Simulation summary

GGA-PBEsol predicts that NbAg (Cmmm, #65) has a formation energy per atom of 0.2 eV per atom. LDA+U gives Cd3Hg3Zn2Se8 (Cmm2, #35) (remark: doubtful: the gap is so narrow that the bands may be crossed or inverted) a calculated electronic band gap of 0.0 eV. PET-OMAD-S+D3(BJ) (machine-learned potential) gives ZnGeN2 (R3m, #160) a lowest zone-center optical phonon frequency (negative if imaginary) of 118.1 cm-1. r2SCAN+D4 predicts that InCu3O2 (Cmme, #67) has a near-Fermi-level density of states (DOS, window half-width ≈ 0.4 eV) of 0.212 states/eV per atom. GGA-PBE gives WNbAlN3 (P-62m) a near-Fermi-level density of states (DOS, window half-width ≈ 0.4 eV) of 0.287 states/eV per atom and a relative energy E_rel (reference: P-6 ordering) of -8.180 meV per atom. r2SCAN meta-GGA gives C (Fd-3m, #227) (external pressure of 6 GPa) a calculated electronic band gap of 4.4 eV. Measurements on C (diamond, Fd-3m) at ambient pressure find a band gap of 5.5 eV (bulk). HSE06@PBE predicts that BaHfN2 (R3m, #160) (+2.4% (0001) biaxial strain) has a calculated lowest direct band-gap energy E_dir of 3.253 eV. When unstrained BaHfN2 (P4/nmm) is measured, the smallest direct gap is 2.18 eV (298 K, diffuse reflectance). PBE+D3(BJ) gives 3R-MoSSe (uniaxial [11-20] strain of +3%, laterally clamped) a nearest-neighbor distance averaged over all atoms of 2.442 Å, a shortest S–neighbor distance in the first coordination shell of 2.402 Å and a longest S bond length in the first coordination shell of 2.422 Å.